DFT results

HfN3NbZr [No. 107] (+1% biaxial strain parallel to (110)) was studied in MACE-MPA-0 (machine-learned potential), where its volume equals 12 Å³ per atom.

Within PBEsol, WTiCSi [R3m] is found to have a density of states within about 0.2 eV of the Fermi level of 0.714 states/eV per atom and a mean Fermi velocity of 3.792 10⁵ m/s.

LiIn3As2Se2 [P-4m2] was studied in PET-OMAD-S (machine-learned potential), where its shear modulus (Hill average) equals 18.28 GPa, its Young's modulus (Hill average) equals 47.64 GPa, its elastic constant C11 equals 78.06 GPa, its elastic constant C12 equals 19.58 GPa, its elastic constant C13 equals 30.86 GPa and its elastic constant C33 equals 48.58 GPa.

Sc2InN3 [I4/mmm] (-1.5% uniaxial strain along [001]) was studied in SevenNet-0 (machine-learned potential), where its lowest optical phonon at the zone centre (negative if imaginary) equals 140.2 cm⁻¹.

L10 CoPd (+1% biaxial strain parallel to (001)) was studied in PBEsol, where its density of states within about 0.2 eV of the Fermi level equals 1.284 states/eV per atom, its mean Fermi velocity equals 3.171 10⁵ m/s, its spin polarisation near the Fermi level equals -78.26 %, its largest spin moment on one atom equals 1.900 μB, its energy relative to the unstrained cell equals 2.361 meV/atom and its mean in-plane stress, positive in tension equals 2.796 GPa. In the lab, unstrained CoPd (phase not stated) shows an ordered moment of 2 μB (for Co, neutron diffraction).

O5WZr [No. 107] was studied in r²SCAN+rVV10, where its mean electron effective mass equals 0.47 electron masses.

Within PBEsol, B2CoFe [No. 11] (uniaxially strained by +4.5% along [001]) (remark: doubtful) is found to have an energy relative to the unstrained cell of 10.74 meV/atom.

palmierite-type O8P2Sr3 (-0.8% biaxial strain parallel to (0001)) was studied in LDA, where its lattice constant a equals 5.264 Å, its lattice constant c equals 19.60 Å, its density equals 4.796 g/cm³, its mean distance to the nearest neighbour equals 1.750 Å, its shortest distance from Sr to its first shell of neighbours equals 2.408 Å and its longest distance from Sr to its first shell of neighbours equals 2.685 Å. In experiments on unstrained O8P2Sr3 (trigonal, R-3m), the density is 4.53 g/cm³. In experiments on unstrained O8P2Sr3 (R-3m), a = 5.388, c = 19.786 Å (300 K, diffraction).

rock-salt TaC [Fm-3m] was studied in PBEsol, where its volume equals 11 Å³ per atom. Experimentally, it has a volume of 11.04 Å³/atom (diffraction).

Within r²SCAN, NbSi4Ti [No. 22] is found to have a volume of 14 Å³ per atom.

HgMg7S6Se2 [No. 8] was studied in LDA, where its calculated smallest direct gap equals 1.751 eV.

CaO6Sn2Sr [No. 123] was studied in HSE06, where its calculated band gap equals 3.3 eV.

Within PBE, As4Ga5Sb [No. 160] (-2% biaxial strain parallel to (10-10)) is found to have a volume of 24 Å³ per atom.

Within revPBE+D3(BJ), Al2GaP3 [No. 156] (same cell size and shape as GaAl2As3) is found to have a mean electron effective mass of 0.14 electron masses.

Hg2P2Pb [No. 115] was studied in SCAN (remark: doubtful: it includes the strain energy of another functional's geometry), where its formation energy equals 0.4 eV per atom.

Within LDA, Mo2S3Te5W2 [No. 6] (remark: doubtful: it includes the strain energy of another functional's geometry) is found to have a formation energy of -0.5 eV per atom.

Within PBEsol, MoSe2Te2Zr [No. 8] (uniaxially strained by -1% along [001]) is found to have a density of states within about 0.2 eV of the Fermi level of 0.528 states/eV per atom.

As7Ga3In4 [No. 160] (-3% biaxial strain parallel to (0001)) was studied in r²SCAN, where its energy relative to the unstrained cell equals 20.64 meV/atom and its mean in-plane stress, positive in tension equals -4.436 GPa.

Within PBE+rVV10L, a nanosheet of Se2Zr (same cell size and shape as VSe2) is found to have a density of states within about 0.2 eV of the Fermi level of 0.374 states/eV per atom.

Within r²SCAN, BaSrHf2O6 [P4/mmm] (+4.5% shear strain between [110] and [001]) (remark: doubtful) is found to have a hole mass (harmonic mean over directions) of 1.286 m_e.

MnSb2V [No. 164] was studied in PBE, where its density of states within about 0.2 eV of the Fermi level equals 0.866 states/eV per atom, its mean Fermi velocity equals 2.400 10⁵ m/s, its spin polarisation near the Fermi level equals 36.96 % and its largest spin moment on one atom equals 2.981 μB.

Within vdW-DF-C09, Fe2Ni9Pt [No. 123] is found to have a net magnetic moment of 0.9 μB per atom.

ZrMoN2 [P-3m1] (+1.5% biaxial strain in the (11-20) plane) was studied in PBEsol, where its strain normal to the (11-20) plane equals -1.077 %.

Within r²SCAN, BaCaRu2O6 [Imm2] is found to have a calculated band gap of 0.0 eV.